Computed values

[MACE-MPA-0 (machine-learned potential)] LaScSi2O7 (space group C2), on the lattice of LuScSi2O7 (remark: without LO-TO splitting): highest zone-center phonon frequency = 1007 cm-1
[PET-OMat-S+D3(BJ) (machine-learned potential)] HfSnSe2S2, sheet, in-plane uniaxial ε = +1.6%, ⊥ shortest lattice translation: energy relative to the unstrained cell = 1.676 meV/atom, uniaxial stress, positive in tension = 0.821 N/m
[PBE+D3(BJ)] ordered HfS1.5Se0.5 (space group P3m1): theoretical band gap = 0.5 eV
[PET-OMAD-S (machine-learned potential)] AlBAs2 (space group Cm): volume = 18 Å³/atom
[WC] RuPtNi2Si4 (space group Pm): density of states within about 0.2 eV of the Fermi level = 0.363 states/eV per atom
[PW91] BaC2 (space group P6/mmm): volume = 13 Å³/atom
[r²SCAN] tetragonal PbTiO3, at a pressure of 16 GPa: lattice constant a = 3.842 Å, lattice constant c = 3.871 Å, density = 8.809 g/cm³, mean distance to the nearest neighbour = 2.028 Å, shortest distance from O to its first shell of neighbours = 1.845 Å, longest distance from O to its first shell of neighbours = 1.926 Å; vs measured: PbTiO3 (macedonite, tetragonal perovskite, P4mm) at ambient pressure: density = 7.82 g/cm³; PbTiO3 (tetragonal perovskite, P4mm) at ambient pressure: a = 3.9 Å (ceramic, 300 K, powder XRD)
[PBEsol] Ge3TiO8 (space group C2/m): lowest optical phonon at the zone centre (negative if imaginary) = 117.6 cm⁻¹, mean electronic relative permittivity = 5.205, long-wavelength refractive index (mean over directions) = 2.281